When tungsten (W) is calculated with PBEsol, the V/N is 16 A^3/atom. As measured, it has a volume of 15.85 Å³/atom (298 K, diffraction).

We ran PBE on rhombohedral MgPtO2 in R-3m and found that its V/N is 11 A^3/atom.

We ran MEAM (force field) on MnFe2Co4Ni5 in Pmmm (at 8 GPa) and found that its V/N is 11 A^3/atom.

We ran MACE-MPA-0 (machine-learned potential) on SrZr3O6 in P4/mmm and found that its V/N is 14 A^3/atom.

We ran PBEsol on tetragonal CaTl2Sn in P4/mmm and found that its V/N is 27 A^3/atom.

When hexagonal indium monotelluride (InTe) in P6_3/mmc is calculated with MACE-MPA-0+D3(BJ) (machine-learned potential), the V/N is 35 A^3/atom. Experiment gives InTe (Fm-3m) a volume of 29.22 Å³/atom (diffraction).

When trigonal CuSnAl2S5 in P3m1 is calculated with LDA, the V/N is 17 A^3/atom.

We ran rigid-ion Morse (force field) on rhombohedral Zn2SnGeO6 in R3 (-0.8% (10-10) biaxial strain) and found that its V/N is 10 A^3/atom.

We ran PET-OMat-S (machine-learned potential) on NaHgHBr2 in Pmmm (at 5 GPa) and found that its V/N is 21 A^3/atom.

We ran MACE-MPA-0 (machine-learned potential) on LaAu3Al7 in R-3c and found that its V/N is 19 A^3/atom.

When PdCo2Si6 in P-3m1 (-3% biaxial strain in the (10-10) plane) is calculated with PET-OMAD-S (machine-learned potential), the V/N is 13 A^3/atom.

We ran PBEsol on CoNiCuAl3 in Amm2 and found that its V/N is 12 A^3/atom.